Calculated properties

CsAsSe6 in Pmn21 by r2SCAN+rVV10 => volume 33.5 Å³ per atom
NiTeO<sub>3</sub> (nickel(II) tellurite) in R-3, no. 148 by r2SCAN+U => volume 15.2 Å³ per atom
Sc<sub>3</sub>Ta<sub>2</sub>S<sub>10</sub> in C2/m, no. 12 by r2SCAN+D4 => volume 21.3 Å³ per atom
Bi<sub>2</sub>Se<sub>3</sub> (bismuth triselenide) in P2<sub>1</sub>/m, no. 11 by r2SCAN+rVV10 => volume 30.6 Å³ per atom; vs measured: Bi2Se3 (R-3m): volume 28.38 Å³/atom (diffraction)
Ni<sub>2</sub>Au<sub>3</sub>Zn<sub>2</sub>Ga in P4/mmm, no. 123 by r2SCAN => volume 14.2 Å³ per atom
ReFeP in Pnma by r2SCAN => volume 11.6 Å³ per atom
Ca<sub>7</sub>Cd<sub>2</sub>Se<sub>3</sub>S<sub>6</sub> in P-3m1, no. 164 by r2SCAN+rVV10 => volume 23.1 Å³ per atom
BiCdO<sub>2</sub>Cl in I4mm, no. 107 by r2SCAN+rVV10 => volume 17.6 Å³ per atom; vs measured: BiCdO2Cl (P21/m): volume 18.65 Å³/atom (293 K, diffraction)
6H-perovskite Ba<sub>3</sub>NiRu<sub>2</sub>O<sub>9</sub> by r2SCAN => volume 13.4 Å³ per atom
KSrPaZrO<sub>6</sub> in P2<sub>1</sub>, no. 4 by r2SCAN => volume 15.0 Å³ per atom
ScB<sub>3</sub>C<sub>3</sub> in R-3c, no. 167 by r2SCAN => volume 10.3 Å³ per atom
Sm<sub>2</sub>Ni<sub>2</sub>I in P6<sub>3</sub>/mmc, no. 194 by r2SCAN => volume 24.2 Å³ per atom
TaInAl<sub>2</sub> in I4/mmm, no. 139 by r2SCAN => volume 17.4 Å³ per atom
NaTa<sub>4</sub>Ni<sub>20</sub>Cu<sub>4</sub>Te<sub>4</sub> in I4/mmm, no. 139 by r2SCAN+rVV10 => volume 14.0 Å³ per atom
Lu2HfSnS6 in C2/m by r2SCAN+rVV10 => volume 24.7 Å³ per atom
Ti<sub>16</sub>Os<sub>16</sub>Ir<sub>16</sub>Ga<sub>15</sub>Ge in Fmm2, no. 42 by r2SCAN => volume 14.2 Å³ per atom
CsZnScTe<sub>3</sub> in Cmcm, no. 63 by r2SCAN => volume 34.6 Å³ per atom
Ca<sub>3</sub>Ta<sub>2</sub>O<sub>8</sub> in P-1, no. 2 by HSE06 => volume 13.3 Å³ per atom
NdNi2Si2 in I4/mmm, #139 by r2SCAN => volume 15.6 Å³ per atom; vs measured: volume 15.53 Å³/atom (diffraction)
PtSnTe in Pbca, no. 61 by BEEF-vdW => volume 25.0 Å³ per atom
Gd<sub>2</sub>CrMo<sub>2</sub>O<sub>12</sub> in Pba2, no. 32 by r2SCAN => volume 16.6 Å³ per atom
GeTe in P213 by r2SCAN => volume 28.4 Å³ per atom; vs measured: GeTe (Fm-3m): volume 27.16 Å³/atom (diffraction)
BSe (boron monoselenide) in R3m, no. 160 by r2SCAN+D4 => volume 16.4 Å³ per atom
TiCo<sub>7</sub>Ga<sub>16</sub> in I4/mmm, no. 139 by r2SCAN => volume 15.3 Å³ per atom
K<sub>3</sub>Au in Pnma, no. 62 by r2SCAN+rVV10 => volume 44.9 Å³ per atom
NbPS in Immm, no. 71 by r2SCAN => volume 16.4 Å³ per atom; vs measured: volume 16.08 Å³/atom (diffraction)
CrSi2-type WAl<sub>2</sub>, no spin by r2SCAN => volume 15.2 Å³ per atom
SrMn<sub>2</sub>O<sub>8</sub> in Fddd, no. 70 by r2SCAN+U => volume 13.5 Å³ per atom
Sr3Si2As4 in C2/c by r2SCAN+rVV10 => volume 26.7 Å³ per atom; vs measured: volume 26.78 Å³/atom (diffraction)
PbMg39O40 in C2/m by r2SCAN => volume 9.5 Å³ per atom
TiRu4Ta3O16 in Pmm2 by r2SCAN => volume 11.1 Å³ per atom
Li<sub>3</sub>Sr<sub>2</sub>CuSi<sub>2</sub>O<sub>8</sub> in P2, no. 3 by r2SCAN => volume 11.3 Å³ per atom